Simulation summary

PBEsol gives a Mg-for-Mn substitution in Cu2Sb-type AlMnGe (P4/nmm, #129) (25% Mg-doped) a density of states within about 0.4 eV of the Fermi level of 0.504 states/eV per atom, a spin polarisation near the Fermi level of -24.39 %, a net spin moment of the cell of 5.523 μB and a largest spin moment on one atom of 1.980 μB. PBE predicts that the (11-20) surface of Hf2NP (R-3m) (6.8 Å film) has a density of states within about 0.2 eV of the Fermi level of 0.405 states/eV per atom. PBEsol gives Ca<sub>6</sub>N<sub>2</sub>AsP (Pmn2<sub>1</sub>, #31) a mean distance from P to its 12 nearest neighbours of 3.328 Å. SevenNet-l3i5 (machine-learned potential) gives BaCa5 (C2/m) a lowest optical phonon at the zone centre (negative if imaginary) of 59.99 cm⁻¹. PBE gives Mn<sub>2</sub>ZnS<sub>4</sub> (Fd-3m, #227) a net moment of 0.6 μB/atom. PET-OMat-S+D3(BJ) (machine-learned potential) predicts that a Ba-for-Sr substitution in SnZrSr<sub>2</sub>O<sub>6</sub> (I4/m, #87) (1 out of 6) has a substitution energy of 0.3 eV. As measured, WO3 (P4/ncc) has a = 5.288, c = 7.863 Å (diffraction). r2SCAN gives tetragonal WO<sub>3</sub> (P4/ncc, #130) a lattice constant a of 5.220 Å and a lattice constant c of 7.946 Å. PBE+D3(BJ) predicts that a two-dimensional structure of BiSb<sub>3</sub>Se<sub>2</sub>Te<sub>4</sub> (Pm, #6) (1-layer slab) has an ionization energy of 5.0 eV. PBE gives a Cd-for-In substitution (next to 1 As and 3 Sb) in AlIn<sub>2</sub>AsSb<sub>2</sub> (P3m1, #156) (1 out of 8) a lattice constant a of 4.461 Å, a lattice constant c of 11.11 Å, a mean distance from the doped site to its 4 nearest neighbours of 2.764 Å and a change in volume per atom of -0.537 %. PBEsol predicts that Au substituting for Pd in Pd2Si (I4/mmm) (under +1.5% of biaxial strain in the (001) plane, 1 in 16) has a density of states within about 0.4 eV of the Fermi level of 0.441 states/eV per atom. As measured, the (001) surface of MgO (Fm-3m) has a surface energy of 1.2 J/m² ((001) face, extrapolated to 0 K). WC predicts that the (001) surface of MgO (Fm-3m) (8.4 Å film) (remark: doubtful: it includes the strain energy of another functional's geometry) has a surface energy of 1.0 J/m2. r2SCAN gives a neutral vacancy on the Ta sublattice in NbTaLi<sub>2</sub>O<sub>6</sub> (R3, #146) (cell size N<sub>atoms</sub> = 40) a computed widest gap near the Fermi level of 2.453 eV and a computed gap between filled and empty levels of 0.000 eV. HSE06 gives SrCaScVO6 (I-4) (remark: doubtful: it includes the strain energy of another functional's geometry) an energy of mixing from Sr2ScVO6 and Ca2ScVO6 in the I4/m structure of 5.012 meV/atom. PBE gives Al<sub>3</sub>AsP<sub>2</sub> (Cmc2<sub>1</sub>, #36) a computed band gap of 1.9 eV. PBE predicts that Ir<sub>2</sub>HgCdO<sub>6</sub> (Amm2, #38) has a density of 10.72 g/cm³, a mean distance to the nearest neighbour of 2.096 Å, a lattice constant a of 7.345 Å, a lattice constant b of 3.157 Å, a lattice constant c of 10.60 Å and a mean distance from Cd to its 8 nearest neighbours of 2.506 Å. r2SCAN gives a (111)-oriented surface of ordered Ca<sub>0.75</sub>Sr<sub>0.25</sub> (Pm-3m, #221) (12.9 Å thick film) (remark: doubtful) a density of states within about 0.2 eV of the Fermi level of 1.342 states/eV per atom. PBEsol predicts that a film, in (100) orientation, of NiPdGeSi (~8 Å thick, indexed on the ordered crystal's axes) has a density of states within about 0.2 eV of the Fermi level of 0.442 states/eV per atom. PBE predicts that a (11-20)-oriented surface of HgMnSSe (P3m1, #156) (8.3 Å thick film) has an ionization energy of 5.0 eV. rev-vdW-DF2 gives a Cl-for-S substitution in Janus PtSSe (11.1% Cl-doped) a density of states within about 0.4 eV of the Fermi level of 0.261 states/eV per atom. PBE gives the (0001) surface of β-Ge3N4 (P63/m) (4.6 Å film) an electron affinity of 5.6 eV. PBE predicts that a (11-20)-oriented surface of MoW<sub>2</sub>TaN<sub>4</sub> (P3m1, #156) (4.3 Å thick film) has a surface energy of 2.4 J/m2. PBEsol+D3 predicts that a (11-20)-oriented surface of In<sub>2</sub>BAs<sub>3</sub> (P3m1, #156) (8.0 Å thick film) has a computed band gap of 0.7 eV. PBE+D3(BJ) predicts that a vanadium-for-Hf substitution in HfTe<sub>2</sub> (P-3m1, #164) (1 out of 9) has a lattice constant a of 3.855 Å, a lattice constant c of 6.535 Å, a mean distance from the doped site to its 6 nearest neighbours of 2.780 Å and a change in volume per atom of -1.569 %. PBEsol predicts that Ti substituting for Ta in Ba4Ta2O9 (P63/m) (1 in 4) has a largest spin moment on one atom of 0.170 μB.